formula	space group	case	theory	result	measured
Ru$_2$MoAl$_3$	P4/mmm	-	DFT (r2SCAN)	volume 14 Å³/atom	-
β-WB	Cmcm	+0.8% axial strain in the [010] direction	DFT (LDA)	density of states within about 0.2 eV of the Fermi level 0.414 states/eV per atom; mean Fermi velocity 6.456 10⁵ m/s	-
In3Al3Se2Te4	Cm	+1% biaxial strain in the (001) plane	rev-vdW-DF2	volume 33 Å³/atom	-
Hg$_2$MgSSe$_2$	Cmc2$_1$	-	DFT (PBEsol)	hole mass (harmonic mean over directions) 0.137 m_e; shear modulus (Hill average) 14.59 GPa; Young's modulus (Hill average) 40.06 GPa; Poisson's ratio (Hill average) 0.373; longitudinal speed of sound in a polycrystal 3.357 km/s	-
In$_4$HgSb$_4$Se	R3m	-	DFT (PBEsol)	energy of formation -0.1 eV/atom	-
InKSe	Cmcm	-	DFT (r2SCAN)	energy of formation -1.0 eV/atom	-
Al$_2$AuPtLa	P4/nmm	-	PET-MAD-S 1.6 (machine-learned potential)	lowest optical phonon at the zone centre (negative if imaginary) 46.24 cm⁻¹	-
RuGe	P63/mmc	started as wurtzite	DFT (PBEsol)	energy relative to the P213 structure 602.8 meV/atom	-
CdTiO3	Pna21	-2.25% biaxial strain in the (010) plane	DFT (PBEsol)	volume 11 Å³/atom	unstrained CdTiO3 (Pna21): volume 11.03 Å³/atom (diffraction)
CuCo$_7$Ta$_3$Ti	P3m1	-	PET-OMat-S (machine-learned potential)	volume 13 Å³/atom	-
Pt$_8$Fe$_3$	C2/m	-	DFT (PBEsol)	net moment 1.0 μB/atom	-
SnTi$_2$Ca$_2$O$_8$	C2/m	-	HSE06+BSE	binding energy of the lowest direct exciton 1.345 eV; energy of the lowest bright exciton 3.702 eV; refractive index at 589 nm with excitons 2.081	-